First-principles data

| Formula | Space group | System | Functional | Remark | Result | experiment |
|---|---|---|---|---|---|---|
| Si3As4 | P-43m | on the lattice of Ge3As4 | GGA-PBE | - | theoretical band gap Eg 0.6 eV | - |
| Ge3Sc2Se3Te3 | C2/m, monoclinic | at a pressure of 0.5 GPa | GGA-PBE | - | cell parameter a 12.73 Å; b-axis length 5.767 Å; c lattice constant 8.116 Å; density 5.388 g/cc; average nearest-neighbor distance 2.781 Å; shortest Te–neighbor distance in the first coordination shell 2.850 Å | - |
| AlInO3 | P63/mmc, hexagonal | - | PET-OMat-S (machine-learned potential) | - | lowest optical phonon frequency at Γ (imaginary shown as negative) 91.45 cm-1 | - |
| O4SiTi | Cmmm, orthorhombic | - | GGA-PBEsol | - | theoretical Eg (direct) 1.046 eV | - |
| CdCr2S4 thiospinel | - | -0.5% equibiaxial strain in (001) | r²SCAN | without LO-TO splitting | highest-frequency Γ mode without LO–TO splitting 389 cm-1 | unstrained CdCr2S4 (cubic spinel, Fd-3m): highest zone-centre phonon = 396 cm⁻¹ (single crystal, Raman scattering) |
| HNaO4SiZn | P212121, orthorhombic | - | GGA-PBEsol | - | cell volume per atom 12 Å³/atom | - |
| wurtzite InAs | P63mc | +3% biaxial strain in the (0001) plane, other dimensions held | GFN1-xTB (tight binding) | - | lowest optical phonon frequency at Γ (imaginary shown as negative) 28.29 cm-1 | - |
| AuBr | - | atomically thin sheet, +6% in-plane uniaxial strain perpendicular to the shortest lattice vector | WC | - | ionization potential 5.2 eV | - |
| LiMn3Fe2O8 | R3m | at 6 GPa | GGA-PBE | - | magnetic moment per atom 0.9 μB per atom | - |
| CuRh | P-6m2, hexagonal | - | LDA | - | theoretical band gap Eg 0.0 eV | - |
| S2W | P63/mmc, hexagonal | - | HSE06@PBE | - | theoretical band gap Eg 1.3 eV | band gap = 1.35 eV (2H, bulk) |
| Pb3Sn | R3m | - | SevenNet-l3i5 (machine-learned potential) | without LO-TO splitting | highest-frequency Γ mode without LO–TO splitting 131 cm-1 | - |
| Ge2SnTe3 | P-3m1, trigonal | -1% equibiaxial strain in (0001) | GGA-PBEsol | - | cell parameter a 4.209 Å; c lattice constant 10.54 Å; density 6.640 g/cc; average nearest-neighbor distance 2.973 Å; shortest Sn–neighbor distance in the first coordination shell 3.106 Å; longest Sn–neighbour distance in the first coordination sphere 3.106 Å | - |
| HfNbO6Pb2 | P4/mmm, tetragonal | under uniaxial strain of -3% in the [100] direction | GGA-PBEsol | - | theoretical band gap Eg 0.0 eV | - |
| Ba3Mn2O9Ru | R3m, rhombohedral | - | PET-OMat-S (machine-learned potential) | doubtful | cell volume per atom 14 Å³/atom | - |
| weberite-type O7TaY3 | C2221, orthorhombic | -3% equibiaxial strain in (001) | GGA-PBEsol | doubtful | electron effective mass 1.67 m₀ | - |